Calculated properties

Formula, Space group, Case, measured, Theory, Remark, Result
SbVSe4, -, "sheet, -1.6% uniaxial strain in its plane, at right angles to a shortest lattice vector", -, PBE, -, magnetic moment per atom 0.13 μB/atom
TiTaCSi, P4/mmm, -, -, MACE-MPA-0 (machine-learned potential), without LO-TO splitting, top zone-centre optical mode 498 1/cm
yttrium(III) fluoride (YF3), "Pm-3m, No. 221", R32 starting configuration, -, RPBE, -, calculated E_gap 7.24 eV
ordered Sn0.5Si0.5Se2, "F-43m, No. 216", -, -, PBEsol, doubtful: it includes the strain energy of another functional's geometry, E_form 0.33 eV per atom
Ge2CO2, "I-4m2, No. 119", (001) in-plane biaxial strain of -0.5%, -, LDA, -, energy difference ΔE with respect to the unstrained lattice 0.533 meV/atom; average in-plane stress (tensile positive) -1.462 GPa
Hf2ZrCN2, "P-3m1, No. 164", -, -, r2SCAN, -, V/N 12.0 Å³ per atom
Sr3FeNb2O9, "P-3m1, No. 164", -, -, PBE+U, -, largest local spin magnetic moment μ_spin 4.130 Bohr magnetons
LaScF6, "P-3m1, No. 164", -, -, PBE, doubtful, electron band mass 6.59 m_e
MnCo3, P-6m2, -, "Co0.75Mn0.25 (alloy, Fm-3m): ordered moment 0.6 μB (for Co, average moment)", PBE, -, electronic density of states near the Fermi level (within about 0.2 eV) 1.354 states/eV per atom; Fermi velocity averaged over the Fermi surface 2.640 10⁵ m/s; spin polarization near the Fermi level -20.91 %; largest local spin magnetic moment μ_spin 1.620 Bohr magnetons; free-carrier plasma energy averaged over all directions 5.641 eV; intraband plasma energy for polarisation parallel to the basal plane 6.093 eV
TaZrC2, "P4/nmm, No. 129", -, -, r2SCAN, doubtful: it includes the strain energy of another functional's geometry, E_form -0.90 eV per atom
spinel GeFe2O4, -, without spin polarization, -, PBEsol, doubtful, electronic density of states near the Fermi level (within about 0.4 eV) 0.877 states/eV per atom
CaCoNiAs2, "I-4m2, No. 119", (110) in-plane biaxial strain of +2%, -, LAK, -, magnetic moment per atom 0.37 μB/atom
Ti5SiN8, F-43m, -, -, r2SCAN, -, density 4.324 g/cm³; average nearest-neighbor distance 1.907 Å; lattice parameter a 8.354 Å; avg. 1NN shell distance (Ti site) 2.040 Å
GaAlNSb, "P3m1, No. 156", -, -, r²SCAN+SOC, -, electronic density of states near the Fermi level (within about 0.2 eV) 0.232 states/eV per atom
ordered W0.5Mo0.5Se3, "Cmmm, No. 65", -, -, PET-OMAD-S (machine-learned potential), -, V/N 31.4 Å³ per atom
ordered In0.5Ga0.5Sb, "Cm, No. 8", -, -, PBEsol, -, E_form -0.08 eV per atom
ordered Sr0.75Ca0.25Se, "Cmmm, No. 65", (001) in-plane biaxial strain of -2.4%, -, GW (G0W0 from PBEsol), -, calculated min. direct gap 3.380 eV
YAl3Ga2N6, P3m1, -, -, PBEsol, without LO-TO splitting, top zone-centre optical mode 740 1/cm
PdNi7Ge4Si4, "Pm, No. 6", "+2.25% biaxial strain parallel to (001), zero out-of-plane strain", -, rVV10, -, calculated E_gap 0.00 eV
Sn3Si4C5Ge2, "Cm, No. 8", under 4.5 GPa pressure, -, SCAN, -, electronic density of states near the Fermi level (within about 0.4 eV) 0.144 states/eV per atom
Pb4C3Ge, P-4m2, -2% biaxial strain in the (001) plane, -, r²SCAN+D3(BJ), -, electronic density of states near the Fermi level (within about 0.2 eV) 0.154 states/eV per atom
sodium lanthanum titanate (NaLaTi2O6), "P4/mmm, No. 123", -, -, MACE-MPA-0 (machine-learned potential), -, isotropic shear modulus μ (Hill approximation) 95.52 GPa; Young's modulus E in the Hill approximation 245.3 GPa; elastic modulus C11 330.7 GPa; elastic modulus C12 100.6 GPa; elastic modulus C13 130.3 GPa; elastic modulus C33 319.3 GPa
Th2Cu, I4/mcm, -, -, r2SCAN, without LO-TO splitting, top zone-centre optical mode 137 1/cm
AlH3, R-3c, -2.25% biaxial strain in the (10-10) plane, "unstrained AlH3 (Pnnm): volume 9.52 Å³/atom (293 K, diffraction)", PET-OMAD-S (machine-learned potential), -, V/N 7.7 Å³ per atom